Computed values

Hf3GeO [Cmcm], +1.2% uniaxial strain along [100] | r2SCAN | density of states within about 0.2 eV of the Fermi energy 0.281 states/eV per atom | ΔE vs. the undeformed cell 1.243 meV/atom | applied uniaxial stress (σ > 0 for tension) 2.108 GPa
trigonal ordered Ga0.5Al0.5As [P3m1, trigonal] | PBEsol | mean atomic volume 22.8 Å^3/atom
orthorhombic Pt6CoFe5 [Immm, orthorhombic] | GAM (remark: doubtful: it includes the strain energy of another functional's geometry) | enthalpy of formation -0.23 eV per atom
cubic strontium stannate, -1.5% biaxial strain in the (111) plane | LDA (VWN) | calculated E_gap 1.50 eV; vs lab value: unstrained SrSnO3 (Pnma): band gap = 3.9 eV (powder, 295 K, UV-Vis-NIR reflectance)
tetragonal HgAgPS4 [I-4, tetragonal] | r2SCAN | harmonic average of the effective mass of holes over crystal directions 0.663 mₑ
monoclinic cesium orthotitanate [C2/m, monoclinic] | MACE-MPA-0 (machine-learned potential) (remark: doubtful: it relaxed to a cell whose proportions differ from the given one's by over 8%) | Voigt–Reuss–Hill shear modulus 5.87 GPa | modulus of elasticity (Hill average) 15.70 GPa | Poisson's ratio (Voigt–Reuss–Hill average) 0.337 | longitudinal sound velocity v_l (polycrystalline) 2.364 km s⁻¹ | polycrystalline transverse sound velocity 1.173 km s⁻¹ | Debye temperature from elastic wave velocities 129.3 K
trigonal In4Co6NiAu [P3m1, trigonal], on the lattice of AuAgCo6In4 | PBEsol | calculated E_gap 0.00 eV
Sc2FeVO6 [R3] | MACE-MPA-0 (machine-learned potential) | mean atomic volume 11.3 Å^3/atom